When hexagonal CdCsSb in P6₃mc, hexagonal is calculated with r2SCAN, the volume is 45 Å³ per atom.
When V6Pt7 in R-3m is calculated with PET-OMat-S (machine-learned potential), the volume is 16 Å³ per atom.
We ran HSE06 on Al3PAs2 in P-3m1 and found that its volume is 17 Å³ per atom.
When tetragonal NbRb₃O₄ in I4̄2m, tetragonal (+3% (100) biaxial strain) is calculated with HSE06, the volume is 25 Å³ per atom.
When tetragonal NiMnCoFe₃ in P4mm, tetragonal (+1.6% (001) biaxial strain) is calculated with PBEsol, the volume is 11 Å³ per atom.
When TaWN2 in P-3m1 is calculated with MACE-MPA-0 (machine-learned potential), the volume is 10 Å³ per atom.
We ran HSE06 on tetragonal AgAuHf in I4mm, tetragonal and found that its volume is 18 Å³ per atom.
When orthorhombic In₂Ag₃ in Fddd, orthorhombic is calculated with SevenNet-0 (machine-learned potential), the volume is 21 Å³ per atom.
We ran r2SCAN+rVV10 on monoclinic NiCo₂IrGe₄ in Pm, monoclinic and found that its volume is 14 Å³ per atom.
As measured, unstrained SrZrO3 (Pnma) has a volume of 13.79 Å³/atom (diffraction). We ran PBEsol on SrZrO3 in Pnma (+2% biaxial strain in the (100) plane) and found that its volume is 14 Å³ per atom.
We ran r2SCAN on monoclinic MgGeAl₂In₂O₈ in Cm, monoclinic and found that its volume is 11 Å³ per atom.
When hexagonal Ag₂Sr₂PSb in P6̄m2, hexagonal is calculated with HSE06, the volume is 26 Å³ per atom.
When trigonal Zr₂HfSiC₄ in P3m1, trigonal (at p = 2.5 GPa) is calculated with SevenNet-l3i5 (machine-learned potential), the volume is 15 Å³ per atom.
We ran PET-OMat-S (machine-learned potential) on orthorhombic Cu₂Ni₅ in Immm, orthorhombic and found that its volume is 11 Å³ per atom.
We ran PET-OMat-S (machine-learned potential) on monoclinic InPt₂Pd₄La₂ in C2/m, monoclinic and found that its volume is 20 Å³ per atom.
We ran PBEsol on Cs2ZnSi in Cmcm and found that its volume is 36 Å³ per atom.
When ZnInGaSe3Te in P1 (P1 order with 100% unlike pairs) is calculated with HSE06, the volume is 28 Å³ per atom.
When orthorhombic GeSn₃TeSe₃ in Amm2, orthorhombic is calculated with PBEsol, the volume is 26 Å³ per atom.
When triclinic PbSnCs₂Se₆ in P1, triclinic (+2% (001) biaxial strain) is calculated with PBEsol, the volume is 36 Å³ per atom.
When trigonal Pt₂RuTiSi₅ in P3m1, trigonal (uniaxial strain ∥ [0001]: +0.75%) is calculated with r2SCAN, the volume is 16 Å³ per atom.
When orthorhombic IrB₂ (iridium diboride) in Pmmn, orthorhombic (at p = 20 GPa) is calculated with PET-OMat-S (machine-learned potential) (remark: doubtful: it relaxed to a cell whose proportions differ from the given one's by over 8%), the volume is 9 Å³ per atom.
Measurements on unstrained Si (Fd-3m) find a volume of 20.02 Å³/atom (diffraction). We ran r2SCAN on Si in Pm-3m (+2.25% biaxial strain in the (001) plane) (remark: doubtful: the k-mesh, or the interpolation on it, may be too coarse) and found that its volume is 17 Å³ per atom.
We ran PBEsol on ScPdSn in P-62m and found that its volume is 19 Å³ per atom.
In experiments on unstrained Al2SiO5 (P-1), the volume is 9.17 Å³/atom (298 K, diffraction). When kyanite (Al₂SiO₅) in P1̄, triclinic (uniaxial strain ∥ [100]: -1.6%) is calculated with rigid-ion Morse (force field), the volume is 9 Å³ per atom.